Simulation summary

formula & symmetry & functional & result & measured \\
\hline
orthorhombic Mg1 N4 Ta2 & Cmcm & r²SCAN & calculated E$_g$ (direct) 1.26 eV & - \\
triclinic Cd1 Ge2 O5 & P-1 & HSE & calculated E$_g$ (direct) 3.76 eV; ρ 6.19 g/cm^3; decomposition energy (negative if stable) 12 meV per atom & - \\
orthorhombic Al1 O4 Sb1 & Cmmm & r²SCAN & calculated E$_g$ (direct) 2.70 eV & - \\
trigonal O7 P2 Tl4 & P-3m1 & HSE & calculated E$_g$ (direct) 3.91 eV; calculated fundamental gap including spin–orbit effects 3.49 eV & - \\
BiSnO2Br & Cmcm & HSE & calculated E$_g$ (direct) 2.40 eV & - \\
cubic F8 Li2 Mn3 & P4$_3$32 & r²SCAN+U & calculated E$_g$ (direct) 3.51 eV & - \\
tetragonal Ba1 Bi2 O1 Sr3 & I4mm & HSE & calculated E$_g$ (direct) 1.29 eV & - \\
rutile HfO$_2$ & - & HSE & calculated E$_g$ (direct) 5.66 eV & HfO2 (monoclinic, P21/c): smallest direct gap 5.61 eV (powder, 300 K, diffuse reflectance) \\
rhombohedral Bi2 Sb2 Se3 Te3 & R3m & HSE & calculated E$_g$ (direct) 0.58 eV; calculated fundamental gap including spin–orbit effects 0.00 eV & - \\
cubic Cd3 Mg1 S4 & P-43m & HSE & calculated E$_g$ (direct) 2.67 eV; calculated fundamental gap including spin–orbit effects 2.64 eV & - \\
tetragonal Cd5 O1 S4 & I-4m2 & HSE & calculated E$_g$ (direct) 1.80 eV & - \\
zinc-blende InAs & F-43m & HSE & calculated E$_g$ (direct) 0.35 eV; calculated fundamental gap including spin–orbit effects 0.22 eV & band gap 0.36 eV \\